DFT results

We ran r²SCAN+rVV10 on hexagonal ZrN (space group P6_3/mmc) and found that its cell volume per atom is 12 Å^3/atom. As measured, ZrN (Fm-3m) has a volume of 11.99 Å³/atom (diffraction).
When orthorhombic CaCu2Ga (space group Pnma) is calculated with r2SCAN meta-GGA, the cell volume per atom is 18 Å^3/atom.
When hexagonal InWN2 (space group P-6m2) is calculated with rev-vdW-DF2, the cell volume per atom is 13 Å^3/atom.
When hexagonal diamond Si (space group P6_3/mmc) is calculated with r2SCAN meta-GGA, the cell volume per atom is 20 Å^3/atom. Measurements on Si (Fd-3m) find a volume of 20.02 Å³/atom (diffraction).
We ran r2SCAN meta-GGA on A15 V3Si (space group Pm-3n) and found that its cell volume per atom is 13 Å^3/atom. As measured, V3Si (Pm-3n) has a volume of 13.30 Å³/atom (diffraction).
We ran r2SCAN meta-GGA on triclinic BP3O6N2 (space group P1) and found that its cell volume per atom is 12 Å^3/atom.
When orthorhombic Mn2GeN3 (space group Cmc2_1) is calculated with r2SCAN meta-GGA, the cell volume per atom is 12 Å^3/atom.
We ran r2SCAN meta-GGA on monoclinic Al2O3 (space group C2/m) and found that its cell volume per atom is 10 Å^3/atom. In experiments on it, the volume is 9.37 Å³/atom (diffraction).